Simulation summary

compound  space group  experiment  theory  calculated band gap [eV]
LiH2PO4  Pna2_1  -  evGW0  10.18
K2CuP  Cmcm  -  HSE06  1.89
Cs2PSe5  P-1  -  DD-RSH-CAM with spin-orbit coupling  3.09
CaHSI  P6_3mc  -  DD-RSH-CAM with spin-orbit coupling  5.77
AlAcCl6  P21/m  -  HSE06  6.34
NbMnSi  P-62m  -  r2SCAN  0.00
K3YIr2O9  P-3m1  -  r2SCAN  0.53
CsLi2TaS4  I-42m  -  HSE06  3.43
Be3PN  I2_12_12_1  -  r2SCAN  1.70
RuBeSi  Cmcm  -  r2SCAN  0.00
Cs12S5F2  C2/m  -  PBE  1.36
TiO2  I4/mmm  TiO2 (phase not stated): band gap 3.2 eV  HSE06  4.97
NaBiTi2O6  R-3  NaBiTi2O6 (alloy, R3c): band gap 3.26 eV (diffuse reflectance)  r2SCAN+rVV10  3.30
LiLuGe2O6  P-31c  -  DD-r2SCANH with spin-orbit coupling  7.49
NaSnCl3  R3c  -  HSE06  4.23
ZrSbSe2  P-3m1  -  HSE06  0.00
BaHgO2  P6_3/mmc  -  HSE06  3.97
TlAs4O6I  P6/mmm  -  HSE06  3.67
Zn4B6O13  I-43m  band gap 5.82 eV (powder, absorption spectroscopy)  r2SCAN  4.10
CoFeVO4  Imma  -  r2SCAN  0.29
Pb2BrF3  Pmn2_1  -  HSE06  4.38
LiSbF6  R-3  -  HSE06  7.76
Mg3Fe9Cr4O24  P1  -  r2SCAN  0.00
RbTaO3  Pm-3m  -  an optimally tuned hybrid with spin-orbit coupling  3.76